First-principles data

Within rSCAN, Sc₄HfGeSi₂O₁₄ [Cm] (at the lattice parameters of In₄HfGeSi₂O₁₄) is found to have a conduction-band effective mass of 2.23 m_0.
Within DFT-PBE, TaVS₅ [Pm] is found to have a density of states within about 0.2 eV of the Fermi energy of 0.613 states/eV per atom, a spin polarization near the Fermi level of 32.41 % and a maximum atom-resolved spin moment of 0.408 Bohr magnetons.
Within DFT-PBEsol, ordered In₀.₂Ga₀.₈As [I4̄m2] ((110) plane strained biaxially by -3%, remaining dimensions unchanged) is found to have a mh* (harmonic average over directions) of 0.081 m_0, a strain energy per atom of 22.27 meV atom⁻¹ and an average of the two in-plane principal stresses (tension taken as positive) of -5.218 GPa.
Within DFT-r2SCAN, Ga2AlAs3 [Imm2] (+0.75% biaxial strain in the (001) plane) is found to have a strain energy per atom of 0.965 meV atom⁻¹ and an average of the two in-plane principal stresses (tension taken as positive) of 0.898 GPa.
Within DFT-PBEsol, δ′-NbN [P6₃/mmc] is found to have a lattice parameter a of 2.953 Å, a lattice parameter c of 5.496 Å, a calculated density of 8.557 g/cm^3 and a mean nearest-neighbour (NN) spacing of 2.189 Å. In experiments on it, a = 2.97, c = 5.55 Å (δ'). In experiments on NbN (phase not stated), the density is 8470 kg/m³.
Within GFN1-xTB (tight binding), Si6GeSn5 [P3m1] (-1% biaxial strain in the (0001) plane) is found to have a V/N of 26.1 A^3/atom.
Within DFT-PBE, Hg₂Cd [I4/mmm] (at the lattice parameters of Hf₂Cd) is found to have a minimum optical phonon frequency ω_min at the Γ point (imaginary modes negative) of 29.66 cm-1.
Within DFT-PBEsol, CuO [P4₂/mmc] ((001) plane strained biaxially by -2.4%) is found to have a strain along the (001) plane normal of 1.928 %.
TbCo₂Ni₃ [Cmmm] ((100) plane strained biaxially by +1%) was studied in DFT-PBEsol, where its V/N equals 13.1 A^3/atom.
PdSeTe [P3m1] was studied in PBE+D3(BJ), where its calculated bandgap equals 0.00 eV.
Within HSE06@PBE, ordered In₀.₅Ga₁.₅O₃ [Cm] ((001) plane strained biaxially by +0.5%) is found to have a calculated minimum direct band gap of 3.229 eV. In experiments on In0.5Ga1.5O3 (alloy, monoclinic beta-Ga2O3 type (dominant), C2/m), the band gap is 4.55 eV (film).
Within DFT-r2SCAN, NbWS₂Se₂ [P6̄m2] is found to have a density of states within about 0.2 eV of the Fermi energy of 0.470 states/eV per atom.
Sn₃S₂Se [P3̄m1] was studied in DFT-PBEsol, where its V/N equals 24.6 A^3/atom.
Within HSE06@PBE, B8 MgTe ((101̄0) plane strained biaxially by -1%) is found to have a calculated minimum direct band gap of 2.801 eV. When unstrained MgTe (F-43m) is measured, the band gap is 3.6 eV.
Within DFT-PBE, TiMo₂N₃ [P3̄m1] is found to have a formation energy of -0.77 eV/atom.
An ultrathin sheet of VTe₂ was studied in DFT (LDA) (remark: doubtful), where its net spin moment equals 0.02 μ_B/atom.
Na₂Al₂SiSb [P4mm] was studied in PET-OMat-S (machine-learned potential) (remark: without LO-TO splitting), where its maximum zone-center phonon frequency (no LO-TO splitting) equals 310 cm-1.
WC-type TaN was studied in DFT-PBE (remark: without LO-TO splitting), where its maximum zone-center phonon frequency (no LO-TO splitting) equals 528 cm-1.
TiWAl₆ [P4/mmm] ((001) plane strained biaxially by -0.8%) was studied in PW91, where its density of states within about 0.2 eV of the Fermi energy equals 0.335 states/eV per atom, its strain energy per atom equals 1.981 meV atom⁻¹ and its average of the two in-plane principal stresses (tension taken as positive) equals -2.512 GPa.
Cs2SiF6 [Fm-3m] was studied in PET-MAD-S 1.6 (machine-learned potential), where its polycrystalline longitudinal sound velocity equals 2.728 km s⁻¹, its speed of sound (shear waves, polycrystal) equals 1.302 km s⁻¹ and its Debye temperature (elastic) equals 162.1 K.
CuSeO₄ [Cmcm] was studied in PBEsol+D3, where its net spin moment equals 0.17 μ_B/atom.
wurtzite AlAs [P63mc] was studied in DFT-PBE, where its calculated bandgap equals 1.72 eV. When AlAs (phase not stated) is measured, the band gap is 2.22 eV (77 K, indirect, excitonic gap, photoluminescence).
cubic Mg₂Ge was studied in DFT (LDA), where its V/N equals 20.7 A^3/atom.
Within DFT-PBE, HfZr₂NbO₈ [I4̄] is found to have a calculated density of 7.080 g/cm^3, a mean nearest-neighbour (NN) spacing of 2.032 Å, a lattice parameter a of 5.102 Å, a lattice parameter c of 10.49 Å and a mean Nb-site bond distance (CN = 4) of 1.975 Å.